compound & symmetry & case & functional & remark & enthalpy of formation [eV atom⁻¹] & experimental value \\
\hline
YCI & C2/m & - & PBE+D3(BJ) & - & -1.10 & - \\
trigonal ordered Sn0.25Si0.125Ge0.625 & P3m1 & - & PBE & - & 0.07 & - \\
HgSiCSe & R3m & - & PBE+D3(BJ) & - & 0.68 & - \\
monoclinic ordered W0.75Mo0.25Te0.5Se1.5 & Pm & - & PBE+D3(BJ) & - & -0.40 & - \\
orthorhombic ordered In0.8Ga0.2As & Imm2 & - & SCAN & doubtful: it includes the strain energy of another functional's geometry & -0.33 & - \\
tetragonal ordered SnZr0.5Ti0.5O3 & P4mm & - & PBEsol & - & -2.42 & - \\
monoclinic ordered In0.25Al0.25Ga0.5As0.75Sb0.25 & Cm & - & PBEsol & - & -0.25 & - \\
tetragonal InGa2Sb3 & I-4m2 & - & PBEsol & - & -0.09 & - \\
Ti2HfVGe4Si4 & C222 & - & PBEsol & - & -0.51 & - \\
S-phase MgCuAl2 & - & - & PBE+D4 & doubtful: it includes the strain energy of another functional's geometry & -0.14 & formation enthalpy -63.3 kJ/mol \\
rhombohedral Sb2SeTe2 & R3m & two-dimensional (2D) nanosheet, 1 layer & PBE+D4 & - & -0.08 & - \\
TiMoS4 & P-6m2 & - & LDA & doubtful: it includes the strain energy of another functional's geometry & -1.19 & - \\
monoclinic InCu3O2 & P2 & - & SevenNet-l3i5 (machine-learned potential) & doubtful: it relaxed to a cell whose proportions differ from the given one's by over 8% & -0.46 & - \\
MoW3Te8 & - & sheet & PBEsol & - & -0.09 & - \\
MgZn5S3Te3 & P31m & - & r²SCAN & - & -0.76 & - \\
monoclinic TaNb2VP4 & Cm & - & PBEsol & - & -1.02 & - \\
alpha-TiNI & Pmmn & sheet, 1 layer & SCAN & doubtful: it includes the strain energy of another functional's geometry & -1.45 & - \\
Mg2Zn3O5 & R3m & - & PBEsol & - & -1.96 & - \\
monoclinic MgPt3N3F3 & Pm & - & PBEsol & doubtful: it includes the strain energy of another functional's geometry & -0.48 & - \\
CdRh2O4 & Fd-3m & - & r²SCAN & doubtful & -1.08 & - \\
trigonal ordered HfSe1.5S0.5 & P-3m1 & - & PBE+D3(BJ) & - & -1.42 & - \\
monoclinic PdNiSi2 & P21/m & - & r²SCAN & doubtful: it includes the strain energy of another functional's geometry & -0.47 & - \\
rhombohedral ordered Mg0.4Zn0.6S & R3m & - & PET-OMAD-S (machine-learned potential) & - & -1.05 & - \\
orthorhombic FeNiB2 & Pmn21 & - & PBE & - & -0.32 & - \\